{"compound": "Hg2TeSe", "space_group": "P-4m2", "method": "PET-MAD-S 1.6+D3(BJ) (machine-learned potential)", "volume per atom [Å3/atom]": 32.0}
{"compound": "Ti2HfCN2", "space_group": "C2", "method": "PBE+D3(BJ)-ATM", "volume per atom [Å3/atom]": 10.4}
{"compound": "HfTeH2", "space_group": "P4/mmm", "method": "PBEsol", "volume per atom [Å3/atom]": 20.3}
{"compound": "Ti3CN2", "space_group": "P-3m1", "method": "PBE", "volume per atom [Å3/atom]": 9.8}
{"compound": "hexagonal La2O3", "expt.": "La2O3 (Ia-3): volume = 18.62 Å³/atom (diffraction)", "method": "MACE-MPA-0 (machine-learned potential)", "volume per atom [Å3/atom]": 16.5}
{"compound": "HgPbS2", "space_group": "P4/mmm", "method": "PET-OMat-S (machine-learned potential)", "volume per atom [Å3/atom]": 24.5}
{"compound": "MoWO6", "space_group": "Amm2", "method": "PET-OMAD-S (machine-learned potential)", "volume per atom [Å3/atom]": 14.0}
{"compound": "Lu3Pt3InSn2", "space_group": "Amm2", "method": "r2SCAN", "volume per atom [Å3/atom]": 20.8}
{"compound": "ScTaGe4", "space_group": "F222", "method": "PET-OMAD-S (machine-learned potential)", "volume per atom [Å3/atom]": 16.5}
{"compound": "BN", "space_group": "F-43m", "expt.": "volume = 5.91 Å³/atom (diffraction)", "method": "r2SCAN", "volume per atom [Å3/atom]": 5.9}
{"compound": "VNbC2", "space_group": "P4/mmm", "method": "SevenNet-0 (machine-learned potential)", "volume per atom [Å3/atom]": 10.3}
{"compound": "NiIn2", "space_group": "I4/mcm", "method": "PBEsol", "volume per atom [Å3/atom]": 18.0}
{"compound": "PbBiFeZrO6", "space_group": "Imm2", "method": "BLYP", "remark": "doubtful: it relaxed to a cell whose proportions differ from the given one's by over 8%", "volume per atom [Å3/atom]": 16.0}
{"compound": "GaAlSb2", "space_group": "R3m", "method": "PET-OMAD-S (machine-learned potential)", "volume per atom [Å3/atom]": 28.8}
{"compound": "BaSrSnTiO6", "space_group": "F-43m", "method": "rigid-ion Morse (force field)", "volume per atom [Å3/atom]": 13.1}
{"compound": "Na2BrCl", "space_group": "P4/mmm", "method": "PET-OMAD-S (machine-learned potential)", "volume per atom [Å3/atom]": 24.2}